Compound; Symmetry; Case; experimental value; Method; Remark; Total magnetic moment per atom [μB per atom]
hexagonal Gd10CoSn3; P63/mmc, hexagonal; -; -; PBE+U; -; 5.28
FeRhNiAl; Pmmm; -; -; r2SCAN; -; 1.00
rhombohedral SrNiCr3O8; R-3m, rhombohedral; -; -; PBE+U; -; 0.61
monoclinic CoRu3Si4; Pm, monoclinic; -; -; optB88-vdW; -; 0.05
1T-VTe2; -; -; -; vdW-DF-C09; -; 0.34
hexagonal Fe7Si4; P-6m2, hexagonal; -; -; LDA; -; 0.87
tetragonal CrNbO4; I-4m2, tetragonal; (110)-plane biaxial strain: -0.5%; -; LDA+U; -; 0.50
orthorhombic Co2PtNi; Pmmm, orthorhombic; -; -; r2SCAN; -; 1.25
tetragonal GdNi9In2; P4/mbm, tetragonal; -; -; PBE+U; -; 0.44
monoclinic Hg4CoO5; C2/m, monoclinic; -; -; PBE+U; -; 0.29
VNbO4; P-4m2; -; -; LDA; -; 0.33
tetragonal Fe3Co2Ni; P4/mmm, tetragonal; -; -; PBEsol; -; 2.09
FeNi3B2; Fmm2; +1% uniaxial strain along [010]; -; AM05; not the ground state; 0.32
rhombohedral CaFe2HfO6; R32, rhombohedral; at p = 1.5 GPa; -; PBE; -; 0.59
bcc Fe; Im-3m; -; saturation moment per atom = 2.216 μB (extrapolated to 0 K); WC; -; 2.06
Fe2AlB2 MAB phase; -; -; saturation moment per atom = 0.5 μB (orthorhombic AlFe2B2 type, powder, SQUID magnetometry); revPBE; -; 0.53